Within PBEsol+SOC, AgTaO3 (Pm-3m) is found to have a volume of 12.4 Å³/atom. Measurements on AgTaO3 (R3c) find a volume of 12.10 Å³/atom (diffraction).
Within PBEsol, cubic Zn3Te2Cl2 (I213) is found to have a volume of 25.3 Å³/atom.
Within GFN1-xTB (tight binding), rhombohedral Nb3MoS8 (R3m) (remark: doubtful: it relaxed to a cell whose proportions differ from the given one's by over 8%) is found to have a volume of 16.2 Å³/atom.
Within PET-MAD-S 1.6 (machine-learned potential), monoclinic HfZrTi2Ni4Ge4 (Pm) is found to have a volume of 15.7 Å³/atom.
RuCuGa2 (P4/mmm) was studied in PBEsol, where its volume equals 13.2 Å³/atom.
Within MACE-MPA-0 (machine-learned potential), hexagonal Y3CoAl3Sn2 (P-62m) is found to have a volume of 21.5 Å³/atom.
rhombohedral In3GaNAs3 (R3m) was studied in MACE-MPA-0 (machine-learned potential), where its volume equals 25.0 Å³/atom.
tetragonal BaScSiF (P4/nmm) ((100) in-plane biaxial strain of +1.5%) was studied in HISS, where its volume equals 25.6 Å³/atom.
B3 BeTe (uniaxial strain ε = +0.75% along [001]) was studied in r2SCAN, where its volume equals 22.8 Å³/atom.
β-SnTe was studied in BEEF-vdW, where its volume equals 34.1 Å³/atom. As measured, it has a volume of 31.55 Å³/atom (diffraction).
cubic IrAgCuGa (F-43m) was studied in optB88-vdW, where its volume equals 14.8 Å³/atom.
hexagonal NbS (P-6m2) was studied in HSE06, where its volume equals 15.3 Å³/atom. As measured, it has a volume of 15.55 Å³/atom (diffraction).
MgRuPdIn (F-43m) (-0.8% biaxial strain in the (111) plane) was studied in r2SCAN, where its volume equals 15.8 Å³/atom.
AcCuTeO6 (P312) was studied in HSE06, where its volume equals 13.8 Å³/atom.
tetragonal Sc2ZrZn3 (P4/mmm) was studied in r²SCAN+SOC, where its volume equals 18.4 Å³/atom.
Within PET-MAD-S 1.6 (machine-learned potential), Sr2Ir2CdSi (P4mm) is found to have a volume of 24.7 Å³/atom.
Within optPBE-vdW, orthorhombic TaRh2 (Cmcm) is found to have a volume of 15.5 Å³/atom.
Within HSE06, rhombohedral InGa3Al4P8 (R3m) is found to have a volume of 21.1 Å³/atom.
Within HSE06, orthorhombic LuAl2N3 (Imm2) is found to have a volume of 12.3 Å³/atom.
Within PBEsol, Zr2V3Ir (R-3m) is found to have a volume of 16.1 Å³/atom.
Within LDA, LiAs3 (C2/m) is found to have a volume of 18.3 Å³/atom.
Within HSE06, orthorhombic LiAg3O2 (Amm2) is found to have a volume of 14.1 Å³/atom. Experimentally, LiAg3O2 (Ibam) has a volume of 14.10 Å³/atom (diffraction).
cubic Au3In (Pm-3m) was studied in PET-OMat-S (machine-learned potential), where its volume equals 19.0 Å³/atom. Experiment gives Au3In (Pmmn) a volume of 17.98 Å³/atom (diffraction).
Within TM, cubic BaSrNb2O6 (Fm-3m) (at a pressure of 5 GPa) is found to have a volume of 13.2 Å³/atom.